Simulation summary

## rhombohedral NiCoLa2Se6 (R-3, #148), in the unit cell of La2CoNiS6
GGA-PBE results
density of states within about 0.2 eV of the Fermi level: 0.523 states/eV per atom

## NaFeO2 (C2/m)
BLYP results
net magnetic moment: 0.00 μB per atom
experimental value: NaFeO2 (R-3m): saturation moment per atom 1.25 μB (in a saturating field, pulsed-field magnetization to 25 T)

## monoclinic VTiO4 (Pc, #7), ε_[001] = +0.5%, uniaxial
GGA-PBE results
longest distance from V to its first shell of neighbours: 2.043 Å
mean transverse strain: -0.170 %

## InGaTe2 (P-6m2)
HSE06 results
remark: doubtful: the step to a band edge, which was taken from another method's bands, may not hold here
calculated smallest direct gap: 0.931 eV

## tetragonal ordered Ta0.5Nb0.5C (P4/mmm, #123)
GGA-PBEsol results
remark: without LO-TO splitting
highest zone-center phonon frequency: 617 cm⁻¹

## monoclinic InB2N2P (Cm, #8)
r²SCAN results
remark: doubtful
hole mass (harmonic mean over directions): 0.543 m_e

## orthorhombic NiRu5Ge3Si3 (Imm2, #44)
rSCAN results
density of states within about 0.4 eV of the Fermi level: 0.404 states/eV per atom

## PtPd2Ni5Si8 (Pm), -4.5% biaxial strain in the (100) plane, other dimensions held
r2SCAN+rVV10 results
density of states within about 0.4 eV of the Fermi level: 0.238 states/eV per atom

## tetragonal ordered In0.5Ga0.5N (P-4m2, #115), ε_[100] = +1%, uniaxial
GGA-PBE results
lattice constant c: 4.813 Å
density: 6.351 g/cm³
mean distance to the nearest neighbour: 2.043 Å
shortest distance from N to its first shell of neighbours: 1.999 Å
longest distance from N to its first shell of neighbours: 2.169 Å
mean transverse strain: -0.269 %

## trigonal GeSi5C5Sn (P3m1, #156)
PET-OMat-S (machine-learned potential) results
remark: doubtful: it includes the strain energy of another functional's geometry
formation energy: -0.08 eV per atom

## tetragonal OsCrO6 (P4/mbm, #127), biaxial ε∥ = -0.5%, (001) plane
PET-OMat-S (machine-learned potential) results
volume: 12.7 Å³ per atom

## monoclinic ordered W0.375Mo0.625N (Cm, #8), ε_[001] = +0.5%, uniaxial
GGA-PBE results
longest distance from Mo to its first shell of neighbours: 2.250 Å
mean transverse strain: -0.178 %

## body-centered cubic strontium
r²SCAN results
density of states within about 0.2 eV of the Fermi level: 1.452 states/eV per atom
mean Fermi velocity: 2.939 10⁵ m/s
shear modulus (Hill average): 3.51 GPa
Young's modulus (Hill average): 9.47 GPa
elastic constant C11: 10.95 GPa
elastic constant C12: 10.10 GPa
experimental value: Sr (Fm-3m): shear modulus 6.03 GPa, Young's modulus 15.7 GPa

## InPO4 (Pnma)
LDA results
remark: doubtful
hole mass (harmonic mean over directions): 2.113 m_e

## trigonal Ga6In2Se5S3 (P3m1, #156)
SevenNet-0+D3(BJ) (machine-learned potential) results
formation energy: -0.59 eV per atom

## HfIn (Pm-3m)
PET-OMat-S (machine-learned potential) results
volume: 22.0 Å³ per atom